Calculated properties

WC predicts that matlockite (PbFCl) in P4/nmm, tetragonal (remark: doubtful) has a hole mass (harmonic mean over directions) of 0.957 m_e.
DFT (PBE) predicts that cubic RbKCd₂F₆ in Fm-3m, cubic (at the lattice parameters of RbKZn₂F₆) has a lowest optical phonon at the zone centre (negative if imaginary) of -159.7 cm⁻¹, a mean electronic relative permittivity of 2.465, a long-wavelength refractive index (mean over directions) of 1.570 and a birefringence (extraordinary less ordinary index) of 0.000.
PET-OMat-S (machine-learned potential) gives rhombohedral YSc₂Al₂N₅ in R3m, rhombohedral a bulk modulus of 198 GPa.
HSE06@PBE gives monoclinic Bi₃Se₄Br in C2/m, monoclinic a theoretical band gap of 1.49 eV.
revPBE+D3(BJ) predicts that Li3As in P63/mmc has a theoretical smallest direct gap of 2.121 eV.
PBE+D3(BJ) predicts that hexagonal AlB₅N₆ in P-62m, hexagonal has a volume of 9.5 Å³/atom.
DFT (r2SCAN) predicts that hexagonal AlB₂As₃ in P-6m2, hexagonal (under 2 GPa) has a theoretical band gap of 0.00 eV.
r²SCAN+D3(BJ) gives monoclinic MgSn₅O₆ in Pm, monoclinic a lattice constant a of 5.769 Å, a lattice constant b of 3.177 Å, a lattice constant c of 12.09 Å, a density of 5.463 g/cm³, a mean distance to the nearest neighbour of 2.074 Å and a β of the conventional cell of 101.6 °.
DFT (PBE) gives TaSbO5 in Pm (+3.6% uniaxial strain along [010]) a volume of 14.6 Å³/atom.
DFT (PBEsol) gives monoclinic ScInAlN₃ in Cm, monoclinic (remark: doubtful) a hole mass (harmonic mean over directions) of 1.292 m_e.
PBE+D3(BJ) gives trigonal ZrVS₂Te₂ in P3m1, trigonal a net moment of 0.04 μB/atom.
In experiments on GaAl2N3 (alloy, P63mc), the band gap is 4.87 eV (film, optical transmittance and reflectance). revPBE gives GaAl2N3 in P3m1 a theoretical smallest direct gap of 3.086 eV.
DFT (LDA) predicts that tetragonal MgZnO₂ in P-4m2, tetragonal has a lattice constant a of 3.216 Å, a lattice constant c of 4.428 Å, a density of 4.411 g/cm³, a mean distance to the nearest neighbour of 1.950 Å, a shortest distance from Zn to its first shell of neighbours of 1.958 Å and a longest distance from Zn to its first shell of neighbours of 1.958 Å.
DFT (PBEsol) predicts that monoclinic Ta₅C₃Si₂ in C2/m, monoclinic (under 3 GPa) has a density of states within about 0.2 eV of the Fermi level of 0.381 states/eV per atom.
rigid-ion Morse (force field) predicts that rhombohedral Mg₂TiGeO₆ in R3, rhombohedral has a shear modulus (Hill average) of 84.61 GPa, a Young's modulus (Hill average) of 218.7 GPa, an elastic constant C11 of 349.6 GPa, an elastic constant C12 of 136.4 GPa, an elastic constant C13 of 85.54 GPa and an elastic constant C33 of 284.1 GPa.
DFT (PBEsol) gives tetragonal Zn₃SeTe₂ in I-4m2, tetragonal (remark: without LO-TO splitting) a top optical phonon of 206 cm-1.
When unstrained ZnO (P63mc) is measured, the highest zone-centre phonon is 551.7 cm⁻¹ (single crystal, 10 K, inelastic neutron scattering). RPBE gives ZnO in F-43m (-2% biaxial strain in the (111) plane) (remark: without LO-TO splitting) a top optical phonon of 361 cm-1.
Experimentally, unstrained MnBi (NiAs type, P63/mmc) has an ordered moment of 3.95 μB (for Mn, neutron diffraction). rVV10 gives hexagonal MnBi in P6₃/mmc, hexagonal ((0001) in-plane biaxial strain of +1.2%) a density of states within about 0.2 eV of the Fermi level of 0.474 states/eV per atom, a mean Fermi velocity of 5.415 10⁵ m/s, a spin polarisation near the Fermi level of 5.95 %, a largest spin moment on one atom of 3.484 μB and a mean in-plane stress, positive in tension of 1.094 GPa.
PET-OMAD-S (machine-learned potential) gives monoclinic Ga₃Al₂BN₆ in Cm, monoclinic an energy of formation of -0.86 eV/atom.
DFT (LDA) predicts that trigonal Cr₂NbMoN₄ in P3m1, trigonal ((0001) in-plane biaxial strain of +1.5%) has a density of states within about 0.2 eV of the Fermi level of 0.515 states/eV per atom.
MACE-MPA-0 (machine-learned potential) gives HfTiN2 in Pmmn a shear modulus (Hill average) of 163.5 GPa, a Young's modulus (Hill average) of 409.1 GPa, a Poisson's ratio (Hill average) of 0.251, a longitudinal speed of sound in a polycrystal of 7.028 km/s, a transverse speed of sound in a polycrystal of 4.051 km/s and an elastic Debye temperature of 609.6 K.
WC predicts that an isolated sheet of In₄TeSeS₂ has a theoretical smallest direct gap of 1.430 eV.
PBE+D3(BJ) gives tetragonal MgGa₂GeN₄ in I-4, tetragonal a hole mass (harmonic mean over directions) of 0.481 m_e.
PBE+D3(BJ) predicts that trigonal In₂GaSeS₃ in P3m1, trigonal has a volume of 24.7 Å³/atom.
PET-OMAD-S (machine-learned potential) predicts that IrAl3 in Pm-3m has a shear modulus (Hill average) of 44.63 GPa, a Young's modulus (Hill average) of 124.4 GPa, an energy relative to the Pmm2 structure of -6.08 meV/atom, a Poisson's ratio (Hill average) of 0.394, a longitudinal speed of sound in a polycrystal of 5.664 km/s and a transverse speed of sound in a polycrystal of 2.372 km/s.
In experiments on unstrained PtS2 (CdI2 type, P-3m1), a = 3.55 Å. In experiments on unstrained PtS2 (P-3m1), the density is 7.66 g/cm³ (298 K). PBE+D3(BJ) gives trigonal PtS₂ in P-3m1, trigonal (+0.8% uniaxial deformation along [1-100]) a lattice constant a of 3.599 Å, a lattice constant c of 4.646 Å, a density of 8.303 g/cm³, a mean distance to the nearest neighbour of 2.393 Å, a shortest distance from Pt to its first shell of neighbours of 2.393 Å and a longest distance from Pt to its first shell of neighbours of 2.398 Å.
rVV10 gives Ge2STe in P4/mmm a volume of 25.1 Å³/atom.
DFT (PBE) predicts that Cs4SnS4 in P-43m has a mean electron mass of 0.57 m_e.
PET-MAD-S 1.6 (machine-learned potential) gives orthorhombic In₄PSb₃ in Pmm2, orthorhombic a shear modulus (Hill average) of 22.32 GPa, a Young's modulus (Hill average) of 57.83 GPa, a Poisson's ratio (Hill average) of 0.295, a Vickers hardness (empirical estimate) of 3.370 GPa, a longitudinal speed of sound in a polycrystal of 3.744 km/s and a transverse speed of sound in a polycrystal of 2.018 km/s.
PBEsol+D3(BJ) predicts that a sheet of Bi2Te3 has an ionization energy of 5.29 eV.
DFT (PBEsol) predicts that rhombohedral LaInO₃ in R-3c, rhombohedral (+1% uniaxial deformation along [0001]) has a theoretical smallest direct gap of 2.970 eV.
DFT (PBE) predicts that cubic Ni₃Al in Fm-3m, cubic has a volume of 11.4 Å³/atom.